Simulation summary

Compound; Space group; System; Functional; Remark; Result; experimental value
MgCd₄Se₂Te₃; Cm, no. 8; -; HSE12s; -; "calculated largest energy gap near the Fermi level 1.248 eV; calculated HOMO-LUMO energy gap ΔEHL 1.248 eV"; -
NaCrSe₂; P3̄m1, no. 164; -; LDA; -; "calculated largest energy gap near the Fermi level 0.596 eV; calculated HOMO-LUMO energy gap ΔEHL 0.596 eV"; -
In2SnO5; Cmcm; Ga substituting for In, 1 in 8; SOGGA11; -; "calculated largest energy gap near the Fermi level 2.406 eV; calculated HOMO-LUMO energy gap ΔEHL 2.406 eV"; -
BaB₂VO₆; R3̄, no. 148; -; HSE06; doubtful; calculated largest energy gap near the Fermi level 2.744 eV; -
AuAgF₆; P312, no. 149; neutral interstitial Ag, 24-atom supercell; r2SCAN; doubtful; calculated largest energy gap near the Fermi level 0.355 eV; -
Sn2Ge4SeTe5; P3m1; -; r2SCAN; -; "calculated largest energy gap near the Fermi level 0.419 eV; calculated HOMO-LUMO energy gap ΔEHL 0.419 eV"; -
Ag₂MnSnS₄; I4̄, no. 82; substitutional Bi on the Sn site, substituted fraction x = 1/4; r²SCAN+rVV10; -; "calculated largest energy gap near the Fermi level 0.728 eV; calculated HOMO-LUMO energy gap ΔEHL 0.058 eV"; undoped Ag2MnSnS4 (monoclinic): band gap 2.0 eV
MgV2Cl6; C2/m; -; r²SCAN+D3(BJ); not the ground state; "calculated largest energy gap near the Fermi level 2.383 eV; calculated HOMO-LUMO energy gap ΔEHL 2.383 eV"; -
Y₃SbO₇; Cmcm, no. 63; -; MS-PBEl; -; "calculated largest energy gap near the Fermi level 3.700 eV; calculated HOMO-LUMO energy gap ΔEHL 3.700 eV"; -
BiNbO4; P-1; -; BLYP; -; "calculated largest energy gap near the Fermi level 2.731 eV; calculated HOMO-LUMO energy gap ΔEHL 2.731 eV"; optical gap 3.36 eV (at an unstated temperature, by diffuse reflectance, on a polycrystal)
CdZn3Se2Te2; Pmm2; -; AK13; -; "calculated largest energy gap near the Fermi level 1.957 eV; calculated HOMO-LUMO energy gap ΔEHL 1.957 eV"; -
Cd4HgZnS6; P3m1; neutral Cd interstitial, 36-atom cell; DD-r²SCANH; -; "calculated largest energy gap near the Fermi level 1.780 eV; calculated HOMO-LUMO energy gap ΔEHL 1.780 eV"; -
In₇AlP₇As; Pm, no. 6; -; HSE06; -; "calculated largest energy gap near the Fermi level 1.415 eV; calculated HOMO-LUMO energy gap ΔEHL 1.415 eV"; -
YTl₂BiS₄; P2/m, no. 10; substitutional Pb on the Bi site, substituted fraction x = 1/4; HSE06; -; "calculated largest energy gap near the Fermi level 1.371 eV; calculated HOMO-LUMO energy gap ΔEHL 0.000 eV"; -
hexagonal YGaO₃; P6₃cm, no. 185; substitutional Nb on the Ga site, substituted fraction x = 1/6; HSE06; -; "calculated largest energy gap near the Fermi level 2.285 eV; calculated HOMO-LUMO energy gap ΔEHL 2.122 eV"; -
CuZnF₅; C2/c, no. 15; neutral missing F atom (site 3 of 3), 28-atom supercell; HSE12; "not the ground state; doubtful"; calculated largest energy gap near the Fermi level 3.120 eV; -
Rb₂Cd₂OSe₂; C2/m, no. 12; substitutional Sb on the Se site, substituted fraction x = 1/8; r²SCAN+D3(BJ)-ATM; -; "calculated largest energy gap near the Fermi level 1.341 eV; calculated HOMO-LUMO energy gap ΔEHL 0.000 eV"; -
LiNbO3-type zinc metagermanate; R3c, no. 161; substitutional Hg on the Zn site, substituted fraction x = 1/14; r²SCAN0; -; "calculated largest energy gap near the Fermi level 4.679 eV; calculated HOMO-LUMO energy gap ΔEHL 4.679 eV"; -
manganese monoselenide; Amm2, no. 38; -; PBEsol+U; -; "calculated largest energy gap near the Fermi level 1.614 eV; calculated HOMO-LUMO energy gap ΔEHL 1.614 eV"; MnSe (NaCl type, Fm-3m): band gap 2.5 eV
AuGaTe2; I-42d; neutral O interstitial, 32-atom cell; HISS+SOC; -; "calculated largest energy gap near the Fermi level 0.611 eV; calculated HOMO-LUMO energy gap ΔEHL 0.611 eV"; -
In₂Ga₅P₂As₅; Cm, no. 8; -; HSE06; -; "calculated largest energy gap near the Fermi level 1.262 eV; calculated HOMO-LUMO energy gap ΔEHL 1.262 eV"; -
BaY2O4; Fd-3m; Cs substituting for Ba, 1 in 8; HSE06; doubtful: the run may have ended in a false, metastable or unconverged electronic or spin state; "calculated largest energy gap near the Fermi level 4.732 eV; calculated HOMO-LUMO energy gap ΔEHL 0.000 eV"; -
Ag6SiSO8; I41/amd; Ru substituting for Ag (4-fold site), 1 in 12; HSE06; doubtful: the moment doesn't fit the electron count, so bands are partly filled on this k-mesh; "calculated largest energy gap near the Fermi level 0.284 eV; calculated HOMO-LUMO energy gap ΔEHL 0.000 eV; net magnetic moment of the simulation cell (spin only) 3.25 Bohr magnetons; largest atomic spin magnetic moment 2.787 Bohr magnetons"; -
Sr₃GaSb₃; P2₁/c, no. 14; -; PBEsol; -; "calculated largest energy gap near the Fermi level 0.251 eV; calculated HOMO-LUMO energy gap ΔEHL 0.251 eV"; -
A-lanthanum(III) oxide; -; neutral interstitial O, 30-atom supercell; RS-DDH; -; "calculated largest energy gap near the Fermi level 5.628 eV; calculated HOMO-LUMO energy gap ΔEHL 5.628 eV"; undoped La2O3 (P-3m1): band gap 5.5 eV (optical edge)
GaAl₃B₂P₆; C2, no. 5; substitutional Ge on the P site (next to 2 Al and 2 B), substituted fraction x = 1/18; LDA; doubtful: the moment doesn't fit the electron count, so bands are partly filled on this k-mesh; "calculated largest energy gap near the Fermi level 0.204 eV; calculated HOMO-LUMO energy gap ΔEHL 0.000 eV"; -
Li₄TeO₅; P1̄, no. 2; -; HSE06; -; "calculated largest energy gap near the Fermi level 5.059 eV; calculated HOMO-LUMO energy gap ΔEHL 5.059 eV"; -
MgCd₂HgTe₄; Amm2, no. 38; substitutional In on the Cd site, substituted fraction x = 1/8; AM05; -; "calculated largest energy gap near the Fermi level 0.459 eV; calculated HOMO-LUMO energy gap ΔEHL 0.000 eV"; -
Ni₂SeS₃; -; substitutional P on the Se site in a sheet, substituted fraction x = 1/6; HSE06; -; "calculated largest energy gap near the Fermi level 0.704 eV; calculated HOMO-LUMO energy gap ΔEHL 0.000 eV"; -
In₂SeS; P3m1, no. 156; neutral interstitial Se, 36-atom supercell; GW (G0W0 from r²SCAN); -; "calculated largest energy gap near the Fermi level 1.380 eV; calculated HOMO-LUMO energy gap ΔEHL 1.380 eV"; -
RbK₂TlCl₄; P2/m, no. 10; substitutional Se on the Cl site (next to 3 K, 1 Rb and 2 Tl), substituted fraction x = 1/16; PBEsol; -; "calculated largest energy gap near the Fermi level 2.969 eV; calculated HOMO-LUMO energy gap ΔEHL 0.143 eV"; -
ScGaAl₄N₆; P3m1, no. 156; substitutional P on the N site (site 2 of 6), substituted fraction x = 1/24; r²SCAN-L; -; "calculated largest energy gap near the Fermi level 2.228 eV; calculated HOMO-LUMO energy gap ΔEHL 2.228 eV"; -